HfRu2B2 [I4/mmm], at 8 GPa / hybrid DFT (HSE06) / volume: 11.6 Å³ per atom
B20 PtAl [P2_13] / hybrid DFT (HSE06) / volume: 14.5 Å³ per atom
WO2 [Fm-3m], +1% biaxial strain in the (001) plane / MS-B86bl / volume: 10.0 Å³ per atom [experiment: unstrained WO2 (P21/c): volume 11.09 Å³/atom (diffraction)]
SrC2 [C2/m] / vdW-DF3-opt1 / volume: 18.7 Å³ per atom [experiment: SrC2 (I4/mmm): volume 19.09 Å³/atom (diffraction)]